Calculated properties

Formula; Symmetry; Case; Method; Result; experimental value
alpha-TiPt; -; -1% (001) biaxial strain; HSE06; V/N 15.1 Å^3/atom; unstrained TiPt (Pm-3m): volume = 16.26 Å³/atom (diffraction)
PbSc2HfO6; R3, no. 146; -; GGA-PBEsol; "second-order elastic constant C33 200.0 GPa; second-order elastic constant C44 57.69 GPa; Poisson's ratio (Hill) 0.318; polycrystalline P-wave velocity 5.640 km s⁻¹; aggregate shear-wave velocity VS 2.911 km s⁻¹; Debye characteristic temperature from elastic data 414.4 K"; -
Sr2Pd; I4/mcm; -; GGA-PBEsol; bulk modulus B 30 GPa; -
Sr2Mn2OTe2F2; I4/mmm; -0.5% uniaxial strain along [110]; HSE06; V/N 20.4 Å^3/atom; -
AlGa3Se4F4; P3m1, no. 156; -; PET-MAD-S 1.6+D3(BJ) (machine-learned potential); "shear modulus (VRH average) 19.02 GPa; modulus of elasticity (Hill average) 47.64 GPa; second-order elastic constant C11 86.48 GPa; second-order elastic constant C12 29.55 GPa; second-order elastic constant C13 13.95 GPa; second-order elastic constant C33 35.25 GPa"; -
RuAsP; Pmn21, no. 31; -; PBEsol+DMFT; "highest long-lived on-site d-electron moment in the paramagnetic (PM) phase 0.000 Bohr magnetons; max. d-shell μ_inst 1.415 Bohr magnetons"; -
K2CdSnS4; C2, no. 5; -; TASK; average electron effective mass 0.70 m0; -
Li2MgSiSe4; I-4; -; r²SCAN; average electron effective mass 0.71 m0; -